r2SCAN meta-GGA run on CdPb2Se3 in P-3m1, no. 164, in the MgPb2Se3 lattice (remark: without LO-TO splitting) finished: highest zone-center phonon = 162 cm⁻¹
PBEsol on HSE06 bands with spin–orbit coupling run on AlIrLiTa in F-43m, no. 216 finished: electron mobility at 300 K (mean over directions) = 353.4 cm²/(V s), hole mobility at 300 K (mean over directions) = 514.1 cm²/(V s)
HSE06 hybrid DFT run on NbWZr in Imma, no. 74 finished: elastic Debye temperature = 296.2 K
AM05 run on SrCu3Ag2 in P6/mmm finished: calculated band gap = 0.00 eV
BLYP+U run on In2O2SnTi5 in I4/mmm, no. 139 finished: density of states within about 0.4 eV of the Fermi level = 0.794 states/eV per atom
HSE03 run on Hg4SSeTe2 in P3m1 finished: calculated band gap = 0.00 eV
HSE06 hybrid DFT run on Ag2BeGeO4 in I-4, no. 82 finished: volume = 11.9 Å³ per atom
PET-OMat-S (machine-learned potential) run on Hg5ZnS5Te in Cm finished: volume = 30.0 Å³ per atom
DFT (PBEsol) run on AgCaSi2Zn in I-4m2, no. 119, (001) biaxial strain, ε∥ = +3%, ε⊥ = 0 finished: calculated band gap = 0.00 eV
DFT (PBEsol) run on B4Nb3Ti in Cm, no. 8 finished: lowest optical phonon at the zone centre (negative if imaginary) = 232.5 cm⁻¹
N12 run on Ge2Se5Sn4Te in P3m1, no. 156, under biaxial strain of -0.5% in the (11-20) plane finished: energy relative to the unstrained cell = 0.399 meV/atom, mean in-plane stress, positive in tension = -0.336 GPa
DFT (PBEsol) run on VRuSi in I4mm finished: elastic Debye temperature = 544.8 K
PET-OMAD-S (machine-learned potential) run on Ag2CuSbTe4 in I-42m, +1% uniaxial strain along [100] finished: lowest optical phonon at the zone centre (negative if imaginary) = 27.62 cm⁻¹
r2SCAN meta-GGA run on Al3GaP3Sb in Amm2, no. 38 (remark: without LO-TO splitting) finished: highest zone-center phonon = 415 cm⁻¹
PET-OMat-S (machine-learned potential) run on CrSnO2 in P63/mmc, +0.75% biaxial strain in the (11-20) plane finished: energy relative to the unstrained cell = 1.525 meV/atom, mean in-plane stress, positive in tension = 2.192 GPa
BEEF-vdW run on Rb2Sc2F4BrCl3 in I4mm finished: volume = 25.1 Å³ per atom
HSE12s run on AsBiGaIn in P3m1, no. 156, in the InGaPBi lattice (remark: without LO-TO splitting) finished: highest zone-center phonon = 256 cm⁻¹
mTASK run on O2Sc in Immm, no. 71 finished: calculated band gap = 4.94 eV
evGW0@r2SCAN run on GaAl2N3 in Immm, -1.5% biaxial strain in the (010) plane finished: calculated band gap = 4.60 eV; vs observed: GaAl2N3 (alloy, P63mc): band gap 4.87 eV (film, optical transmittance and reflectance)
MACE-MPA-0 (machine-learned potential) run on B2GeO6Zn in R-3, no. 148 finished: formation energy = -2.12 eV per atom
r2SCAN+SOC run on Ag4HfMg in Cmmm, no. 65, under 3 GPa finished: volume = 17.5 Å³ per atom
r2SCAN meta-GGA run on BC4CuN4 in P-43m, no. 215, under biaxial strain of +2.4% in the (111) plane finished: volume = 15.8 Å³ per atom
HSE06 hybrid DFT run on Sc2TiAlO in P4/mmm finished: calculated band gap = 0.00 eV
DFT (PBEsol) run on CsF5Pb2 in I4/mmm, no. 139 finished: volume = 19.4 Å³ per atom
MACE-MPA-0 (machine-learned potential) run on RbAgS in P-6m2 finished: volume = 28.1 Å³ per atom
HSE06 hybrid DFT run on Nb2MoRu in P4/mmm (remark: doubtful: it includes the strain energy of another functional's geometry) finished: formation energy = -0.38 eV per atom
r2SCAN meta-GGA run on Al4GeO8 in C2/m, no. 12 finished: mean electronic relative permittivity = 3.027, long-wavelength refractive index (mean over directions) = 1.740
r2SCAN meta-GGA run on BaSrPdSi in R3m finished: resistivity times mean free path, ρλ (along c) = 123.8 10⁻¹⁶ Ω m²
DFT (PBEsol) run on AlCaMgPt2 in I-4m2, no. 119 finished: density of states within about 0.2 eV of the Fermi level = 0.392 states/eV per atom, shear modulus (Hill average) = 27.50 GPa, Young's modulus (Hill average) = 75.37 GPa, elastic constant C11 = 112.8 GPa, elastic constant C12 = 76.37 GPa, elastic constant C13 = 88.13 GPa
PET-OMat-S (machine-learned potential) run on As3Ca4Cu4Sb in I4mm, no. 107, under 5 GPa finished: lowest optical phonon at the zone centre (negative if imaginary) = 64.55 cm⁻¹
HSE06 hybrid DFT run on AlGaK2Te4 in I-42m, no. 121 finished: volume = 32.9 Å³ per atom
LAK run on BCu3Mg in Pm-3m, no. 221, in the MgNi3B lattice finished: density of states within about 0.2 eV of the Fermi level = 0.300 states/eV per atom